I41/amd TaBO4(100) on C2/m MnPS3(001) | r2SCAN+rVV10 with HSE06 band edges | Ev(TaBO4) - Ev(MnPS3): -2.60 eV | Ec(TaBO4) - Ec(MnPS3): -0.295 eV
GaP(111)A [F-43m] covered by SiTe2(10-10) [P-3m1], coincidence cell 3 | r2SCAN+rVV10 | shortest film–substrate distance: 2.25 Å | interface dipole Δ: 0.351 eV
TiN(001)/ZrSiO4(100) (zircon structure) interface | r2SCAN+rVV10 (remark: this method failed a lab check: a work of adhesion's change between two substrates) | interfacial work of separation: 0.760 J/m^2 | min(W_sep, 2γ_metal): 0.760 J/m^2 | Young–Dupré contact angle: 125 deg
GaW2Zr3C4 (P6_3/mmc), (21-30) surface plane | DFT (r2SCAN) | work function φ: 3.62 eV
Pnma NaMgF3(001) on Pnma GdScO3(100) | r2SCAN+rVV10 | interfacial work of separation: 2.24 J/m^2 | shortest film–substrate distance: 1.97 Å | interface dipole Δ: -0.563 eV
PbClF(001) [P4/nmm]/Cu2CdGeSe4(001) [I-42m] heterointerface | r2SCAN+rVV10 with HSE06 band edges | Ev(PbClF) - Ev(Cu2CdGeSe4): -2.69 eV | Ec(PbClF) - Ec(Cu2CdGeSe4): 0.771 eV
VAl2O4 (Imma) | DFT (r2SCAN) | max. atomic moment: 2.07 μ_B | net magnetization: 0.00 T | magnetic energy difference ΔE = E_other − EFM (lowest-energy other order): -293.1 meV per magnetic atom
Ta3Ti (Immm) | DFT (r2SCAN) | density: 13.76 g cm⁻³ | E_hull (compound itself excluded from the hull): 66 meV/atom | cohesive energy (E_coh): 7.08 eV/atom | D(EF): 1.47 per eV per atom
TiO2(112) [I4_1/amd]/Ga2AsP(001) [P-4m2] [zincblende (100)] heterointerface | r2SCAN+rVV10 with HSE06 band edges | Ev(TiO2) - Ev(Ga2AsP): -3.05 eV | Ec(TiO2) - Ec(Ga2AsP): -1.22 eV
cubic boron nitride | HSE06+D3 | theoretical smallest valence-to-conduction band separation at the same k-point: 10.72 eV | density: 3.59 g cm⁻³ | E_hull (compound itself excluded from the hull): -1230 meV/atom; vs measured: density 3480 kg/m³, or 3.48 g/cm³ (cubic (β)); BN (hexagonal (h-BN), P63/mmc): smallest direct gap 6.45 eV (film, doped, 300 K, photocurrent excitation spectroscopy)
P-3m1 MgI2(0001) on Fm-3m Li2O(111) | r2SCAN+rVV10 | interfacial work of separation: 0.204 J/m^2 | shortest film–substrate distance: 2.97 Å | interface dipole Δ: -0.0312 eV
Mo(110)/In2O3(110) (bixbyite structure) interface | r2SCAN+rVV10 | interfacial spacing d: 1.23 Å
CuCrO2(01-12) [R-3m] covered by ZnSe(110) [F-43m] | r2SCAN+rVV10 | interfacial work of separation: 0.579 J/m^2 | shortest film–substrate distance: 2.07 Å | interface dipole Δ: 0.409 eV
Al2Ni2TaHf (Cmc2_1) | DFT (r2SCAN) | shear modulus μ: 95 GPa | Young modulus: 240 GPa
I4/mmm SnF4(001) on P-4m2 Ga2AsP(001) [zincblende (100)] | r2SCAN+rVV10 with HSE06 band edges | Ev(SnF4) - Ev(Ga2AsP): -6.07 eV | Ec(SnF4) - Ec(Ga2AsP): -2.29 eV
LaGaO3/SrTiO3 on SrTiO3(001) | a dielectric-dependent hybrid + spin-orbit coupling (remark: this method failed a lab check: barrier for electrons) | Ec(SrTiO3) - Ec(LaGaO3): -2.01 eV
MgO(100) [Fm-3m] covered by Cr(100) [Im-3m] | r2SCAN+rVV10 (remark: this method failed a lab check: work of separation) | interfacial work of separation: 2.33 J/m^2
MgO(100) [Fm-3m] covered by TmIn3(100) [Pm-3m] | r2SCAN+rVV10 (remark: this method failed a lab check: work of separation) | interfacial work of separation: 0.686 J/m^2
Cr3Si/InAs(100) stack | DFT (r2SCAN) | interfacial energy σ: 1.96 J/m^2
LuPO4(100) [I4_1/amd]/YPO4(100) [I4_1/amd] heterointerface | r2SCAN+rVV10 with HSE06 band edges | Ev(LuPO4) - Ev(YPO4): 0.222 eV | Ec(LuPO4) - Ec(YPO4): 0.641 eV
MgSiN2(100) [Pna2_1]/ZnO(10-10) [P6_3mc] heterointerface | r2SCAN+rVV10 with HSE06 band edges | Ev(MgSiN2) - Ev(ZnO): 0.547 eV | Ec(MgSiN2) - Ec(ZnO): 3.61 eV
BeO(11-20) [P6_3mc]/KO(110) [Cmce] heterointerface, coincidence cell 2 | r2SCAN+rVV10 with HSE06 band edges | Ev(BeO) - Ev(KO): -1.93 eV | Ec(BeO) - Ec(KO): 3.43 eV
SrLa5Ga5SiO18 (P3) | hybrid DFT (HSE06) | theoretical band gap with SOC: 5.34 eV
BeO(11-20) [P6_3mc] covered by NbN(10-10) [P-6m2] | r2SCAN+rVV10 | shortest film–substrate distance: 2.80 Å | interface dipole Δ: -0.106 eV